Computed values

orthorhombic CoP; vdW-DF-cx; volume 11.2 Å³ per atom; vs lab value: volume = 11.66 Å³/atom (diffraction)
hauerite (MnS2) in Pa-3; hybrid DFT (HSE06); bulk modulus 66 GPa; vs lab value: bulk modulus = 76 GPa (hauerite, powder, isothermal, static compression)